At the GGA-PBE level, BaF2 (space group P21/m) shows an E_form of -3.81 eV atom⁻¹. When BaF2 (Fm-3m) is measured, the formation enthalpy is -1200 kJ/mol (298 K).
According to optB86b-vdW, trichloroborane (space group P6₃/m, #176) has an average volume per atom of 25.1 Å^3/atom. As measured, it has a volume of 26.21 Å³/atom (diffraction).
According to r²SCAN, Ta₃C₂N (space group R3m, #160) has an average volume per atom of 11.0 Å^3/atom.
According to r²SCAN, Th₃SiC (space group Cmcm, #63) has an average volume per atom of 24.2 Å^3/atom.